DFT results

With HSE06 hybrid DFT, we obtain for BaAu (P63/mmc) a volume of 41.9 Å³ per atom. Measurements on BaAu (Pnma) find a volume of 32.83 Å³/atom (diffraction).
With GAM, we obtain for chalcopyrite silver indium diselenide (uniaxially strained by -1.5% along [110]) a volume of 30.8 Å³ per atom. When unstrained AgInSe2 (I-42d) is measured, the volume is 27.00 Å³/atom (diffraction).
With GGA-PBEsol, we obtain for NaBaCaAgBr6 (R3) (remark: doubtful) a hole mass (harmonic mean over directions) of 2.505 m_e.
Calculations on PtAgCu2 (Cmmm) with HSE06 hybrid DFT yield a formation energy of -0.12 eV per atom.